Calculations on orthorhombic IrNiSi$_2$(100) surface in Pmn2$_1$ (7.0 Å thick film) with DFT (PBE) yield an average distance from each atom to its closest neighbor of 2.309 angstrom, a vertical distance between the film's topmost and bottommost nuclei of 5.116 angstrom and a shortest nearest-neighbor distance of 2.246 angstrom. With r2SCAN meta-GGA, we obtain for Ti substituting for In (Ti$_{\mathrm{In}}$) (next to 4 As) in orthorhombic In$_2$GaPAs$_2$ in Imm2 (1 out of 10) (remark: doubtful) a total spin magnetic moment of the cell of 1 μ_B. Calculations on a neutral In interstitial in InGa3S6 in R3 (30-atom cell) with DFT (PBE) (remark: doubtful) yield a total spin magnetic moment of the cell of 0.232 μ_B and a highest spin magnetic moment among all atomic sites of 0.021 μ_B. With DFT (PBE), we obtain for the neutral Te vacancy (V$_{\mathrm{Te}}$) in rhombohedral PbSnSeTe in R3m (simulation box of 28 atoms) a calculated ε(lowest unoccupied) − ε(highest occupied) of 0.000 eV. With optB88-vdW, we obtain for beta-Nb$_2$C an average volume per atom of 14.2 Å^3/atom. With PBEsol+D3, we obtain for a nanosheet of rhombohedral BiSbTe$_3$ in R3m (number of layers: 1) an electron affinity χ of 4.38 eV. Calculations on tetragonal TiRuNiAl(110) surface in P4mm (4.3 Å thick film) with r2SCAN meta-GGA yield a near-Fermi-level density of states (DOS, window half-width ≈ 0.2 eV) of 0.708 states/eV per atom. With SevenNet-0 (machine-learned potential), we obtain for rhombohedral ordered Sn$_{0.375}$Si$_{0.5}$Ge$_{0.125}$ in R3 an average volume per atom of 24.1 Å^3/atom. With vdW-DF2, we obtain for a (10-10) film of Sr (about 7 Å thick, with Ca for the outermost Sr) (remark: doubtful) a near-Fermi-level density of states (DOS, window half-width ≈ 0.2 eV) of 0.783 states/eV per atom. Calculations on a sheet of CuSnO2 in P4mm (3 layers) with PBE+D3(BJ) yield a cleaving energy of 0.44 J/m². With AM05, we obtain for rhombohedral TiTaC$_2$ in R-3m a near-Fermi-level density of states (DOS, window half-width ≈ 0.4 eV) of 0.291 states/eV per atom. Calculations on a neutral O vacancy (site 4 of 4) in Ta3NbN4O4 in Cm (36-atom cell, from the pure elements) with DFT (PBEsol) yield a formation energy of 5.74 eV. With DFT (PBE), we obtain for the neutral C vacancy (V$_{\mathrm{C}}$) (site 2 of 2) in hexagonal TaC in P6$_3$mc (simulation box of 32 atoms) an average outward displacement of the defect's nearest neighbors of -0.207 angstrom and a largest atomic shift in the host crystal of 0.229 angstrom. With r²SCAN+D3(BJ), we obtain for monoclinic In$_4$Ga$_2$TeSe$_5$ in Cm an enthalpy of formation of -0.60 eV atom⁻¹. Calculations on the (0001) surface of Li2MnO2 in P-3m1 (20.9 Å film) with PW91 yield a total magnetic moment per atom of 1.00 μ_B/atom. With DFT (PBE), we obtain for a neutral Na interstitial (Na$_{\mathrm{i}}$) in trigonal Na$_3$ClI$_2$ in P-3m1 (simulation box of 24 atoms) a largest atomic shift in the host crystal of 0.457 angstrom. With WC, we obtain for Al substituting for B in LaB6 in Pm-3m (1 in 24) a near-Fermi-level density of states (DOS, window half-width ≈ 0.4 eV) of 0.136 states/eV per atom. Calculations on Zn substituting for In (Zn$_{\mathrm{In}}$) in tetragonal YSc$_2$InN$_4$ in I-4m2 (-0.75% biaxial strain in the (001) plane, 1/5 doping) with DFT (PBEsol) yield a length of lattice vector a of 4.591 angstrom, a unit-cell parameter c of 9.260 angstrom, an average distance from the dopant site to its 6 nearest neighbors of 2.336 angstrom and a relative change in volume per atom of -0.217 %. Calculations on rhombohedral Mo$_2$N in R-3m with WC (remark: doubtful: it includes the strain energy of another functional's geometry) yield an enthalpy of formation of -0.51 eV atom⁻¹. Experimentally, Mo2N (I41/amd) has a formation enthalpy of -69.61 kJ/mol (powder, 298 K, combustion calorimetry). Calculations on the (100) surface of BaLi2GeS4 in I-42m (16.7 Å film) with HSE06@PBE yield a calculated minimum direct band gap of 3.232 eV. In experiments on bulk BaLi2GeS4 (tetragonal, I-42m), the band gap is 3.66 eV. With r²SCAN+rVV10, we obtain for the neutral O vacancy (V$_{\mathrm{O}}$) in tetragonal ordered Hf$_{0.5}$Zr$_{0.5}$O$_2$ in I4$_1$/a (24 atoms per supercell, pure elements as reference) (remark: doubtful: it includes the strain energy of another functional's geometry) a formation energy of 6.57 eV. With DFT (PBEsol), we obtain for monoclinic PtCu$_5$(100) surface in C2/m (15.7 Å thick film) a calculated energy gap of 0.00 eV. Calculations on the (010) surface of Sc2Pt3Si2 in Pbam (4.3 Å film) with DFT (PBEsol) yield a work function Φ of 3.86 eV. With HSE06@PBE, we obtain for the (100) surface of rutile GeO2 in P42/mnm (9.0 Å film) a calculated energy gap of 3.60 eV. When bulk GeO2 (rutile, P42/mnm) is measured, the band gap is 4.68 eV.